Benchmark for Na2Ti2As2O (I4/mmm)

Lattice constant a: calculated: PBEsol 4.021 Å; vdW-DF-cx 4.034 Å; PBE 4.073 Å; PBE0 4.058 Å; vdW-DF2 4.153 Å; HSE06 4.057 Å; BLYP 4.122 Å; RPBE 4.115 Å; BEEF-vdW 4.094 Å; B3LYP 4.097 Å; r²SCAN 4.063 Å; optB88-vdW 4.057 Å; LDA 3.979 Å; r2SCANh 4.062 Å | lab: 4.07 Å
Lattice constant c: calculated: SCAN 15.14 Å; r²SCAN 15.18 Å; PBE0 15.26 Å; revPBE 15.59 Å; B3LYP 15.38 Å; HSE06 15.27 Å; PBE+D3 14.96 Å; PBE 15.4 Å; LDA 14.95 Å; rev-vdW-DF2 15.23 Å; PBEsol 15.24 Å; optB88-vdW 15.23 Å; r2SCAN+rVV10 15.12 Å; r2SCAN+D4 15.15 Å | lab: 15.288 Å; 15.316 Å (anti-K2NiF4 type, 280 K, powder neutron diffraction); 15.331 Å (anti-K2NiF4 type, 310 K, powder neutron diffraction)